Calculated properties

Zn$_3$P$_2$S$_8$ in No. 118, at the r²SCAN equilibrium geometry | G0W0 from r²SCAN | calculated lowest direct bandgap: 4.12 eV; vs experiment: band gap = 3.12 eV (optical)
Ag2Nb(S2)(P2S6) in Pnma, on the r2SCAN structure | HSE06 with spin-orbit coupling | calculated lowest direct bandgap: 2.70 eV
Pb5S2I6 in C2/m, on the r2SCAN+rVV10 structure | LAK | calculated lowest direct bandgap: 2.34 eV; vs experiment: optical gap = 2.0 eV (approximate value, reflection spectra)
rock salt VO | B3LYP | calculated lowest direct bandgap: 3.73 eV
NaInO$_2$ in No. 166, at the r²SCAN equilibrium geometry | PBE0 | calculated lowest direct bandgap: 4.38 eV; vs experiment: band gap = 3.9 eV (powder)
α-Dy$_2$S$_3$ | LDA (remark: 4f levels left out) | calculated lowest direct bandgap: 0.40 eV; vs experiment: band gap = 1.77 eV (orthorhombic)
defect chalcopyrite HgIn$_2$Te$_4$, based on the r²SCAN-rVV10 crystal structure | HISS | calculated lowest direct bandgap: 1.57 eV; vs experiment: band gap = 0.86 eV
rock salt AgCl in No. 225 | vdW-DF3-opt2 | calculated lowest direct bandgap: 2.95 eV; vs experiment: smallest direct gap = 5.1 eV (roughly, at an unstated temperature, from the absorption edge)
cristobalite-type BPO$_4$ in No. 82 | HSE06 | calculated lowest direct bandgap: 9.65 eV
K$_3$Cu$_3$Th$_2$S$_7$ in No. 63 | r²SCAN0 | calculated lowest direct bandgap: 3.30 eV; vs experiment: optical gap = 2.49 eV (at an unstated temperature, by optical spectroscopy)
Li$_2$PbGeS$_4$ in No. 121 | optB86b-vdW | calculated lowest direct bandgap: 2.28 eV
Sr$_2$Bi$_2$O$_5$ in No. 62 | HSEsol | calculated lowest direct bandgap: 3.25 eV